DFT results

Q: What does LDA give for Au$_3$Cu intermetallic (space group I4/mmm)?
A: The calculated band gap is 0.00 eV.
As measured, Au3Cu (ordered L1_2, Pm-3m) has a band gap of 0 eV (metallic, no gap).

Q: What does vdW-DF3-opt2 give for BaSrZnAl (space group R3m)?
A: The calculated band gap is 0.00 eV.

Q: What does GW (G0W0 from r²SCAN) give for Ge4SSe2Te (space group Pm)?
A: The calculated band gap is 1.20 eV.

Q: What does HSE06 give for the Ag$_5$Se$_2$S(100) surface (space group Imm2) (film thickness 10.9 Å)?
A: The calculated band gap is 0.00 eV.

Q: What does HSE06 give for a (010) film of HfZr$_3$Nb intermetallic (approximately 14 Å thick, indexed in the unit cell of the ordered structure)?
A: The calculated band gap is 0.00 eV.

Task: estimate the HSE06 result for the (110) surface of Mg3HfAu4 (space group P4/mmm) (6.9 Å film).
Answer: calculated band gap 0.00 eV

Q: What does HISS give for a sheet of CoTeMoO$_6$ (space group P2$_1$2$_1$2) (N = 2 layers) (remark: not the ground state)?
A: The calculated band gap is 4.19 eV.

Task: estimate the HSE06 result for Be4Si3GeP2Sb2As4 (space group P1).
Answer: calculated band gap 0.69 eV

Task: estimate the vdW-DF2 result for Ni4Au2Sn7 (space group C2/m).
Answer: calculated band gap 0.00 eV

Task: estimate the HISS result for the (110) facet of FeCoNi$_3$ intermetallic (space group I4mm) (film thickness 6.9 Å).
Answer: calculated band gap 0.00 eV

Task: estimate the r²SCAN+D3(BJ) result for Li$_3$Al$_2$GaO$_6$ (lithium aluminum gallium oxide) (space group Cm).
Answer: calculated band gap 2.17 eV

Task: estimate the HISS result for SrWGaO$_5$ (strontium tungsten gallium oxide) (space group C2/c).
Answer: calculated band gap 0.00 eV

Q: What does HSE06 give for the (10-10) surface of Nb2ZnAl3 (space group P63/mmc) (13.3 Å film)?
A: The calculated band gap is 0.00 eV.

Task: estimate the r2SCAN result for the (001) surface of W3GaAl3Ge2 (space group C2) (6.7 Å film).
Answer: calculated band gap 0.00 eV

Q: What does HSE06 give for the (100) facet of CaMnIrGe$_2$ (calcium manganese iridium germanide) (space group I$\bar{4}$m2) (film thickness 4.0 Å)?
A: The calculated band gap is 0.00 eV.

Task: estimate the r2SCAN result for TiNbMo intermetallic (space group P3m1).
Answer: calculated band gap 0.00 eV

Q: What does HSE06 give for a (0001) film of Co$_3$Zn$_2$Ge$_2$ (cobalt zinc germanide) (~13 Å thick, indexed on the ordered crystal's axes, outermost Zn replaced by Hg)?
A: The calculated band gap is 0.00 eV.

Task: estimate the HSE12s result for Fe5AlSi4 (space group P4/mmm).
Answer: calculated band gap 0.00 eV

Task: estimate the rev-vdW-DF2 result for the (010) facet of ScZrGa$_4$ intermetallic (space group Imm2) (film thickness 9.8 Å).
Answer: calculated band gap 0.00 eV

Q: What does LDA give for the (010) surface of TiIrGe (space group Pnma) (7.9 Å film) (remark: doubtful: the gap is so narrow that the bands may be crossed or inverted)?
A: The calculated band gap is 0.03 eV.
Measurements on bulk TiIrGe (Pnma) find a band gap of 0 eV (a metal, no gap).

Task: estimate the PBEsol+DMFT result for MnVB$_6$ (manganese vanadium boride) (space group Cm).
Answer: calculated band gap 0.00 eV

Task: estimate the HSE06 result for CdZnPbGeAs4 (space group I-4).
Answer: calculated band gap 0.00 eV

Task: estimate the r²SCAN+D3(BJ)-ATM result for the (100) surface of Sc5SiTe4 (space group I4/m) (18.2 Å film).
Answer: calculated band gap 0.00 eV

Q: What does HSE12s give for ZrSnSe4 (space group P21/m)?
A: The calculated band gap is 1.29 eV.